Simulation summary

With PBEsol, we obtain for rhombohedral ScGa2Al2N5 [R3m] ((0001)-plane biaxial strain: +0.5%) a calculated smallest valence-to-conduction band gap at the same k-point of 2.530 eV.

With TPSSh, we obtain for K2TeBr4I2 [I4/m] a calculated smallest valence-to-conduction band gap at the same k-point of 2.733 eV.

With HSE06, we obtain for hexagonal BaCaAs2 [P-6m2] a calculated smallest valence-to-conduction band gap at the same k-point of 1.130 eV.

Calculations on monoclinic KAgTl2O2 [Cm] (constrained to the KNaTl2O2 lattice) with r2SCAN+D3(BJ)-ATM yield a calculated smallest valence-to-conduction band gap at the same k-point of 1.365 eV.

Calculations on orthorhombic GaAlNP [Pmc2_1] (9 GPa) with HSE06 yield a calculated smallest valence-to-conduction band gap at the same k-point of 1.323 eV.

With evGW@r2SCAN, we obtain for cubic InNbO4 [F-43m] a calculated smallest valence-to-conduction band gap at the same k-point of 7.688 eV.

With MN12-SX, we obtain for triclinic GaPS2Se2 [P1] a calculated smallest valence-to-conduction band gap at the same k-point of 3.433 eV.

With r2SCAN, we obtain for rhombohedral Ga4AlP2As3 [R3m] ((0001)-plane biaxial strain: +3%) a calculated smallest valence-to-conduction band gap at the same k-point of 1.021 eV.

With r2SCANh, we obtain for trigonal RbLaPbF6 [P3] (constrained to the CsLaPbF6 lattice) a calculated smallest valence-to-conduction band gap at the same k-point of 6.422 eV.

In experiments on TeO2 (alpha-TeO2 (paratellurite), P41212) at ambient pressure, the smallest direct gap is 3.79 eV (powder, diffuse reflectance spectroscopy). With HSE06, we obtain for orthorhombic TeO2 [Fdd2] (10 GPa) a calculated smallest valence-to-conduction band gap at the same k-point of 5.298 eV.

With HSE06, we obtain for trigonal SnNbAsO6 [P312] a calculated smallest valence-to-conduction band gap at the same k-point of 2.623 eV and a hole eff. mass (directional harmonic avg.) of 1.515 m₀.

Calculations on InAl2P3 [I-4m2] with DD-r2SCANH yield a calculated smallest valence-to-conduction band gap at the same k-point of 2.709 eV.